Calculated properties

[r2SCAN+rVV10] LiCa3AlAs2S2 [R3m]: bulk modulus = 60 GPa
[r2SCAN] Mn2Ga9 [P21/c]: bulk modulus = 63 GPa
[r2SCAN+rVV10] AgTaS2 [P63mc]: bulk modulus = 111 GPa
[r2SCAN] La12ZrPd12Sn11 [Amm2]: bulk modulus = 85 GPa
[r2SCAN] KLaNi4Si4 [P4/mmm]: bulk modulus = 41 GPa
[r2SCAN] Ti3Au2C2 [R-3m]: bulk modulus = 171 GPa
[r2SCAN] Fe7Co11 [Cmmm]: bulk modulus = 201 GPa
[PBEsol] Ti4W8Au3 [I4/mmm]: bulk modulus = 233 GPa
[r2SCAN+rVV10] K2MoTeF12 [P1]: bulk modulus = 23 GPa
[r2SCAN] C14 HfAl2 [P63/mmc]: bulk modulus = 128 GPa
[r2SCAN] Nb2N3 [P42/nmc]: bulk modulus = 330 GPa; vs experiment: Nb2N3 (Pnma): bulk modulus 300 GPa (compression in a diamond anvil cell)
[r2SCAN] MnOs2 [P2/m]: bulk modulus = 263 GPa
[r2SCAN+rVV10] MoTeSe [P-6m2]: bulk modulus = 45 GPa
[r2SCAN+rVV10] Ta3P [I-42m]: bulk modulus = 237 GPa
[r2SCAN] TiMnAs [Pnma]: bulk modulus = 114 GPa
[r2SCAN] CaYO2 [R-3m]: bulk modulus = 92 GPa
[r2SCAN] NbIr8 [I4/mmm]: bulk modulus = 355 GPa
[r2SCAN] CrHg8P15 [P3m1]: bulk modulus = 28 GPa
[r2SCAN] WRe [P21/m]: bulk modulus = 350 GPa
[r2SCAN] Zr8O3N9 [R-3]: bulk modulus = 212 GPa
[r2SCAN] MnRh5Al2 [P4/mmm]: bulk modulus = 207 GPa
[r2SCAN] BaRuO3 [Pmn21]: bulk modulus = 79 GPa
[r2SCAN] Be5TiN4 [R3m]: bulk modulus = 228 GPa
[r2SCAN] BeBCN3 [C2221]: bulk modulus = 352 GPa
[r2SCAN] Nb2Mo4C5 [C2/m]: bulk modulus = 248 GPa
[r2SCAN] Sm18Si4As17 [R-3m]: bulk modulus = 78 GPa
[r2SCAN+rVV10] NaLaTi2Bi2O2 [P4/nmm]: bulk modulus = 68 GPa
[r2SCAN] Dy3NiPd [C2/m]: bulk modulus = 67 GPa
[r2SCAN+rVV10] AgGaP2S6 [P21]: bulk modulus = 34 GPa
[r2SCAN+rVV10] Sc2Te3 [C2/m]: bulk modulus = 46 GPa
[r2SCAN] Ti3ON3 [I-43m]: bulk modulus = 175 GPa
[r2SCAN] TaNi5 [F-43m]: bulk modulus = 244 GPa